compound & symmetry & system & functional & remark & cell volume per atom [Å³ per atom] & measured \\
\hline
V$_5$Co & Cmmm & +1.5% biaxial strain in the (001) plane & DFT-PBEsol & - & 12 & - \\
ZnMn2CrO6 & R3 & - & DFT-PBEsol & - & 10 & - \\
CuAu-ordered copper indium disulfide & P$\bar{4}$m2 & -0.8% biaxial strain in the (001) plane & DFT-r2SCAN & - & 21 & unstrained CuInS2 (I-42d): volume = 21.22 Å³/atom (diffraction) \\
LiTmNiSn & F$\bar{4}$3m & - & DFT-r2SCAN & - & 17 & - \\
Cs$_2$LiYI$_6$ & Fm$\bar{3}$m & - & vdW-DF3-opt1 & - & 41 & - \\
TaNb$_2$W$_4$Cr & R$\bar{3}$m & - & HSE12s & - & 16 & - \\
trigonal elemental selenium & - & +3% uniaxial strain along [11-20] & vdW-DF2 & - & 32 & unstrained Se (P3221): volume = 27.10 Å³/atom (diffraction) \\
C$_2$H$_6$Cd & P2$_1$/c & - & DFT (LDA) & - & 9 & volume = 11.16 Å³/atom (150 K, diffraction) \\
SrMnSb2 & P4/nmm & +0.75% biaxial strain in the (001) plane & SCAN+rVV10 & - & 28 & - \\
Li$_2$TaO$_3$ & C2/m & C2/m order & DFT-PBEsol & - & 10 & - \\
Rb$_2$CdZnF$_6$ & Fm$\bar{3}$m & - & DFT-HSE06 & - & 16 & - \\
Co$_4$Au$_5$In & P4/mmm & - & DFT-r2SCAN & doubtful: it relaxed to a cell whose proportions differ from the given one's by over 8% & 16 & - \\
Ga$_2$SeS & R3m & +1% biaxial strain in the (0001) plane & r²SCAN+D3(BJ) & - & 23 & - \\
Y$_2$Fe$_8$SiGe & Immm & - & PET-OMat-S (machine-learned potential) & - & 14 & - \\
InHO & P$\bar{1}$ & - & DFT (LDA) & doubtful: it relaxed to a cell whose proportions differ from the given one's by over 8% & 14 & - \\
Cd$_3$SnTe$_4$ & Pm$\bar{3}$m & - & r²SCAN-L & - & 29 & - \\
V3NbAl2N2 & P3m1 & - & DFT-PBEsol & - & 12 & - \\
In$_3$AlAs$_2$Sb$_2$ & P$\bar{4}$m2 & - & MACE-MPA-0+D3(BJ) (machine-learned potential) & - & 30 & - \\
K$_4$HgP$_2$ & R$\bar{3}$m & +0.5% biaxial strain in the (11-20) plane & DFT (LDA) & - & 33 & unstrained K4HgP2 (R-3m): volume = 35.78 Å³/atom (diffraction) \\
Pd$_6$Si & P4/mmm & at 4 GPa & GFN1-xTB (tight binding) & - & 16 & - \\
La$_3$RhZn$_3$Sn$_2$ & P$\bar{6}$2m & - & PET-MAD-S 1.6 (machine-learned potential) & - & 24 & - \\
MgLi$_2$GeSe$_4$ & I$\bar{4}$2m & - & DFT-r2SCAN & - & 24 & - \\
CoMn & P-3m1 & - & PET-OMat-S (machine-learned potential) & - & 12 & - \\
KMgCuS2 & P2/c & - & DFT-PBEsol & - & 23 & - \\